Simulation summary

* C16 Zr2Ni (I4/mcm): DFT-PBEsol cell volume per atom 17.7 Å3/atom [expt.: volume 18.32 Å³/atom (diffraction)]
* monoclinic calcium phosphide (CaP) (C2/m): DFT-PBEsol cell volume per atom 21.7 Å3/atom
* trigonal rubidium lutetium scandium sulfide (Rb<sub>2</sub>LuScS<sub>4</sub>) (P-3m1): SCAN+rVV10 cell volume per atom 24.8 Å3/atom
* tetragonal intermetallic LaLuScAu<sub>3</sub> (I4/mmm): DFT-HSE06 cell volume per atom 22.6 Å3/atom
* trigonal HfTi<sub>3</sub>Si<sub>2</sub>C<sub>6</sub> (P3m1): r2SCAN-L cell volume per atom 12.6 Å3/atom
* A15 Ta<sub>3</sub>Si: r2SCAN+D3(BJ)-ATM+SOC cell volume per atom 16.4 Å3/atom
* InNiSn (F-43m): DFT-HSE06 cell volume per atom 19.5 Å3/atom
* hexagonal intermetallic ScTi<sub>5</sub> (P-62m): LAK cell volume per atom 19.1 Å3/atom
* tetragonal Y<sub>8</sub>Si<sub>5</sub>C (I-4): DFT-HSE06 cell volume per atom 23.2 Å3/atom
* LuWO4 (Cmmm): DFT (LDA) cell volume per atom 12.2 Å3/atom
* monoclinic BaAg<sub>2</sub>SiTe<sub>3</sub>Se (Cm): DFT-r2SCAN cell volume per atom 30.9 Å3/atom
* hexagonal Ti<sub>4</sub>C<sub>2</sub>SnP (P-6m2): PET-OMAD-S (machine-learned potential) cell volume per atom 13.4 Å3/atom
* cubic intermetallic Ti<sub>3</sub>Ag (Pm-3n), -1% biaxial strain in the (001) plane: EAM (force field) cell volume per atom 18.1 Å3/atom [expt.: unstrained Ti3Ag (P4/mmm): volume 17.31 Å³/atom (diffraction)]
* tetragonal intermetallic Nb<sub>2</sub>ReZn (P4/mmm): PET-OMat-S (machine-learned potential) cell volume per atom 16.5 Å3/atom
* B2 RhIn, -1.6% biaxial strain in the (110) plane: SCAN cell volume per atom 16.0 Å3/atom [expt.: unstrained RhIn (Pm-3m): volume 16.32 Å³/atom (diffraction)]
* tetragonal titanium iridium silicide (Ti<sub>2</sub>IrSi<sub>2</sub>) (P4/mbm): PET-OMat-S (machine-learned potential) cell volume per atom 14.8 Å3/atom